First-principles data

SbNS2Cl6 (space group Immm), at 8 GPa; HSE06+D3; V/N: 20 Å³/atom [measured: SbNS2Cl6 (Immm) at ambient pressure: volume 26.22 Å³/atom (diffraction)]
MgGdPd4In2 (space group R-3m); DFT (r2SCAN); V/N: 18 Å³/atom